Computed values

r2SCAN predicts that the (11-20) surface of YAuGe (P63mc) (6.7 Å film) has a calculated E_g of 0.00 eV. Experiment gives bulk YAuGe (P63mc) a band gap of 0 eV (a metal, no gap).
r2SCAN gives the (111) surface plane of NiSi2 (Fm-3m, no. 225) (15.6 Å slab) a calculated E_g of 0.00 eV.
PBE+D3(BJ) predicts that Bi4S3Se3 (C2/m) has a calculated E_g of 0.29 eV.
r2SCAN gives Al8C4S3O (R3m) a calculated E_g of 0.73 eV.
HSE06@PBE gives Rb2PbSnCl6 (P4/m) a calculated E_g of 2.12 eV.
PBE+D3(BJ) gives a 2D sheet of SnZrS4 (P2/m, no. 10) (3-layer-thick film) a calculated E_g of 0.17 eV.
PBEsol gives the (100) surface of CdZnO2 (Pmn21) (8.5 Å film) a calculated E_g of 0.74 eV.
HSE06@PBE gives ordered In0.5Ga0.5Se (P6_3mc, no. 186) a calculated E_g of 1.06 eV.
HSE06@PBE predicts that the (10-10) surface plane of wurtzite ZnSe (P6_3mc, no. 186) (13.8 Å slab) has a calculated E_g of 2.63 eV. As measured, bulk ZnSe (wurtzite, P63mc) has a band gap of 2.8 eV.
PBE predicts that Mo2Ta3C5 (Immm, no. 71) has a calculated E_g of 0.00 eV.
PBE+D3(BJ) gives a sheet of In2AlGaSe2Te2 (Pm) (1 layer) a calculated E_g of 1.22 eV.
r2SCAN predicts that a 2D sheet of PtSnSe4 has a calculated E_g of 1.05 eV.